Simulation summary

Ca4GdO(BO3)3 (Cm) / optB88-vdW / bulk modulus: 105 GPa
iridarsenite (IrAs2) / PBE0 / a-axis lattice constant: 6.054 Å / cell length b: 6.072 Å / c lattice constant: 6.160 Å / β angle: 113.11 °; vs lab value: a = 6.055, b = 6.072, c = 6.159 Å (powder, on the paper's own axes)
HgTlCl3 (No. 62) / DFT (r2SCAN) / cohesive energy E_coh: 2.27 eV atom⁻¹
L12 AlNi3 / LAK / Ni spin magnetic moment m_s: 0.49 Bohr magnetons; vs lab value: ordered moment = 0.075 μB (cubic Cu3Au type (L1_2), for Ni, magnetisation)
Pb2KCl5 (No. 14) / rev-vdW-DF2 (remark: it relaxed far from the starting structure) / elastic tensor component C33: 38.3 GPa / elastic tensor component C44: 12.8 GPa / elastic tensor component C66: 16.1 GPa
Pt3Ho (No. 221) / r²SCAN+rVV10 / a-axis lattice constant: 4.058 Å; vs lab value: a = 4.064 Å (X-ray powder diffraction)
rock-salt RbCl / DFT-PBEsol / Γ-point TO mode frequency: 113 1/cm; vs lab value: zone-centre TO phonon = 116 cm⁻¹ (infrared reflectivity oscillator fit)
CuGd2BaO5 (No. 62) / BLYP / ε_s: 28.2; vs lab value: static permittivity = 16 (ceramic, microwave frequency)
Heusler GaTiCo2 / revPBE+D3 / net magnetic moment μ: 0.25 μB per atom; vs lab value: saturation moment per atom = 0.1875 μB
Ni2YB2C (No. 139) / optB86b-vdW / enthalpy of formation: -0.56 eV atom⁻¹
β-SnAg8Se6 / RPBE (remark: it relaxed far from the starting structure) / volume: 25.9 Å³ per atom; vs lab value: volume = 22.80 Å³/atom (diffraction)
Mg2Pb (Fm-3m) / RPBE / elastic tensor component C33: 55.6 GPa / elastic tensor component C44: 24.3 GPa / elastic tensor component C66: 24.3 GPa; vs lab value: C44 = 30.9 GPa
antiferroelectric KCN / vdW-DF-cx / calculated bandgap: 5.18 eV
Yb (No. 225) / r²SCAN+D4 / a-axis lattice constant: 5.177 Å; vs lab value: a = 5.46 Å (fcc, 298 K)
Li2In2SiSe6 (Cc), on the r2SCAN+rVV10 structure / r²SCANh / calculated bandgap: 2.53 eV; vs lab value: band gap = 2.54 eV (powder)
reedmergnerite (NaSi3BO8) / rVV10 / a-axis lattice constant: 6.868 Å / cell length b: 7.231 Å / c lattice constant: 7.492 Å / angle between the b and c axes: 115.71 ° / β angle: 100.64 ° / angle between the a and b axes: 106.85 °; vs lab value: a = 7.839, b = 12.373, c = 6.807 Å (triclinic feldspar, B ordered in T1o, single crystal, 300 K, C-1 setting, single-crystal X-ray diffraction, on the paper's own axes)
CoNb2O6 (Pbcn) / r²SCANh / calculated bandgap: 2.99 eV
B20 MnSi (No. 198) / rVV10 / volume: 11.7 Å³ per atom; vs lab value: volume = 11.84 Å³/atom (diffraction)
V4Ag11KO16 (No. 61) / r²SCAN0 / calculated bandgap: 3.25 eV
SnCdP2 chalcopyrite, geometry from r2SCAN plus rVV10 nonlocal correlation / r²SCANh / calculated bandgap: 1.30 eV; vs lab value: band gap = 1.14 eV
Rb2Zn3Se4O12 (No. 14) / PBE+D3 / volume: 17.6 Å³ per atom; vs lab value: volume = 17.32 Å³/atom (293 K, diffraction)
MgO / optB86b-vdW / Γ-point TO mode frequency: 386 1/cm; vs lab value: zone-centre TO phonon = 401 cm⁻¹ (cubic)
Tl3PS4 (No. 62) / vdW-DF-cx / volume: 26.1 Å³ per atom; vs lab value: volume = 26.53 Å³/atom (diffraction)
CaFeSi2O6 (C2/c) / PBE0, Reuss's bound, as under hydrostatic pressure / bulk modulus: 101 GPa; vs lab value: bulk modulus = 120 GPa (hedenbergite, single crystal, 298 K, adiabatic)